Calculated properties

gamma-Si₃N₄ (space group Fd-3m, #227)
functional: CHGNet 0.3.0 (machine-learned potential)
atomic volume: 8.4 Å^3/atom
expt.: Si3N4 (P63/m): volume = 10.40 Å³/atom (295 K, diffraction)

Ge₂SbAlS₅ (space group P3m1, #156)
functional: rev-vdW-DF2
formation energy per atom: -0.55 eV atom⁻¹

Sn₃GeO₈ (space group Pmm2, #25)
functional: DFT (PBE)
atomic volume: 11.9 Å^3/atom

CdCu₅O₆ (space group Cm, #8)
functional: SCAN
DOS near E_F (about ±0.4 eV): 0.862 states/eV per atom

Pb₃ZnV₂O₉ (space group P-3m1, #164)
functional: PBE+U
maximum site-projected spin moment: 0.000 μB

Hf2ZrNbO8 (space group Pmm2), +2.4% uniaxial strain along [001], other dimensions held
functional: DFT (PBE)
remark: doubtful
DOS near E_F (about ±0.4 eV): 0.260 states/eV per atom

Rb₂HgF₄ (space group I4/mmm, #139), pressure: 1.5 GPa
functional: DFT (PBEsol)
directionally averaged hole effective mass (harmonic mean): 0.798 m0

NaLiCl2 (space group P4/mmm)
functional: TPSS
electron band mass: 0.44 m0

WMo₃Se₈ (space group Pm, #6)
functional: rev-vdW-DF2
atomic volume: 21.5 Å^3/atom

In₂SeS (space group P-6m2, #187)
functional: PBE+D3(BJ)
formation energy per atom: -0.54 eV atom⁻¹

Ga₂AlAs₂Sb (space group P3m1, #156)
functional: PET-MAD-S 1.6 (machine-learned potential)
remark: without LO-TO splitting
highest optical phonon frequency at Γ: 363 1/cm

rutile-type CaBr₂
functional: DFT (r2SCAN)
atomic volume: 33.8 Å^3/atom
expt.: CaBr2 (Pnnm): volume = 32.74 Å³/atom (diffraction)

MnMo3P4 (space group P-6m2)
functional: DFT (PBEsol)
atomic volume: 13.5 Å^3/atom

IrCu₃ (space group I4/mmm, #139), constrained to the NiCu₃ lattice
functional: DFT (PBEsol)
basal-plane resistivity scaling figure of merit (ρ_0λ): 10.51 10⁻¹⁶ Ω m²
c-axis resistivity scaling figure of merit (ρ_0λ): 20.69 10⁻¹⁶ Ω m²

ZnAuAg₂ (space group Pmm2, #25)
functional: PET-OMat-S (machine-learned potential)
lowest zone-centre optic mode frequency (negative when imaginary): 58.72 1/cm

La₂ScInO₆ (space group P2₁/c, #14), -2.4% (001) biaxial strain
functional: vdW-DF-C09
electron band mass: 1.34 m0

Mg₃ZnSe₄ (space group P3m1, #156)
functional: MACE-MPA-0+D3(BJ) (machine-learned potential)
C44: 15.11 GPa
polycrystalline Poisson's ratio ν (Hill average): 0.345
longitudinal wave velocity of the polycrystalline aggregate: 4.544 km/s
polycrystalline transverse sound velocity: 2.210 km/s
Debye temperature Θ_D from the average sound velocity: 251.9 K

HfZr3S2Se6 (space group Pm), +3% uniaxial strain along [010], other dimensions held
functional: GFN1-xTB (tight binding)
remark: doubtful: it relaxed to a cell whose proportions differ from the given one's by over 8%
elastic strain energy: 5.663 meV per atom
σ (uniaxial, tension positive): 2.482 GPa

L12 Ni3Fe (space group Pm-3m)
functional: DFT (r2SCAN)
net magnetization: 1.31 μB/atom
expt.: saturation moment per atom = 1.22 μB (single crystal, 300 K, atomically ordered, volume magnetization)

Mg3ZnO4 (space group Pm-3m)
functional: r2SCAN+rVV10
incompressibility: 176 GPa

tetragonal Cu₂S, ε_[110] = +0.5%, uniaxial
functional: DFT (r2SCAN)
electron band mass: 0.28 m0

CoNbO₂S₂ (space group Pm, #6), pressure: 8 GPa
functional: DFT (PBEsol)
D_calc: 5.497 g/cm³
mean nearest-neighbour (NN) spacing: 1.963 Å
mean distance d_avg of the 6 nearest atoms from the Co site: 2.070 Å

Hf₃ZrN₄ (space group Cmmm, #65)
functional: DFT (PBEsol)
atomic volume: 11.4 Å^3/atom

ScY₂AlN₄ (space group P-42m, #111)
functional: revTPSS
formation energy per atom: -1.35 eV atom⁻¹